NaLiCl2 [P4/mmm] | PET-OMat-S (machine-learned potential) | cell volume per atom 20.4 Å³/atom
Ag2CuRu [P3m1] | PET-OMat-S (machine-learned potential) | cell volume per atom 15.2 Å³/atom
zinc-blende CdTe | LDA | cell volume per atom 33.6 Å³/atom [experimental value: volume 34.01 Å³/atom (diffraction)]
CdZnS₂ [No. 156] | r²SCAN+D3(BJ) | cell volume per atom 22.1 Å³/atom
HfZrC₂ [No. 123] | PBE | cell volume per atom 12.8 Å³/atom
ZB InP, pressure: 2 GPa | PBE | cell volume per atom 25.6 Å³/atom [experimental value: InP (F-43m) at ambient pressure: volume 25.41 Å³/atom (diffraction)]
PdTe2 [P-3m1], +1.2% biaxial strain in the (0001) plane | PBEsol | cell volume per atom 24.1 Å³/atom [experimental value: unstrained PdTe2 (P-3m1): volume 23.90 Å³/atom (113 K, diffraction)]
ZB GaAs, biaxial ε∥ = -2%, (001) plane | GFN1-xTB (tight binding) | cell volume per atom 23.6 Å³/atom [experimental value: unstrained GaAs (F-43m): volume 22.59 Å³/atom (diffraction)]
AlPO₄ [No. 82] | PET-OMat-S (machine-learned potential) | cell volume per atom 16.1 Å³/atom [experimental value: AlPO4 (P3121): volume 12.86 Å³/atom (diffraction)]
B32 LiAl | PBE+D4 | cell volume per atom 15.5 Å³/atom
naquite (FeSi) | PBEsol | cell volume per atom 10.7 Å³/atom
Nb [Im-3m] | GFN1-xTB (tight binding) | cell volume per atom 19.1 Å³/atom [experimental value: volume 18.07 Å³/atom (diffraction)]
Rh [Fm-3m] | SCAN | cell volume per atom 13.5 Å³/atom [experimental value: volume 13.75 Å³/atom (diffraction)]
cubic antiperovskite Na₃OCl | r2SCAN | cell volume per atom 17.7 Å³/atom [experimental value: volume 18.18 Å³/atom (diffraction)]
NiSe₂ [No. 205] | PET-OMAD-S (machine-learned potential) | cell volume per atom 16.5 Å³/atom [experimental value: volume 17.65 Å³/atom (diffraction)]
gamma-CuTi-type ZrAg | PET-OMAD-S (machine-learned potential) | cell volume per atom 19.4 Å³/atom [experimental value: volume 19.85 Å³/atom (diffraction)]